First-principles data

Compound & Symmetry & System & Functional & Atomic volume [Å3/atom] & observed \\
\hline
Al7Pt & #225 & - & PBEsol & 15.4 & - \\
ZrWNb2 & Fm-3m & - & LDA & 17.2 & - \\
Au2In3Ag & P-4m2 & - & PBEsol & 22.3 & - \\
GaNb2Ta & #123 & - & PBEsol & 16.8 & - \\
CdMgZnSSe2 & Cc & - & r2SCAN+D4 & 24.4 & - \\
MgO2Zn & #141 & - & PET-MAD-S 1.6 (machine-learned potential) & 9.5 & - \\
Al4MgY & #216 & - & r²SCAN & 19.5 & - \\
NP3Sc4 & #221 & - & PET-OMat-S (machine-learned potential) & 17.2 & - \\
GeO4Pb & #113 & - & PET-OMAD-S (machine-learned potential) & 11.7 & - \\
Al4Cu2Pt & #65 & - & PET-OMat-S (machine-learned potential) & 14.9 & - \\
ZrSnO4 & Cmmm & 1 + 1 superlattice & MS2 & 12.5 & - \\
GePb3Sc4 & #8 & - & PBEsol & 23.0 & - \\
AlCNbZr & #187 & - & PBEsol & 15.5 & - \\
BaCa6KLa3Sr & #107 & - & HISS & 48.3 & - \\
AuF4Na & #140 & - & HSE06 & 14.4 & volume = 13.90 Å³/atom (diffraction) \\
Pb5S2Se3 & #139 & -1.5% biaxial strain in the (001) plane & AM05 & 26.8 & - \\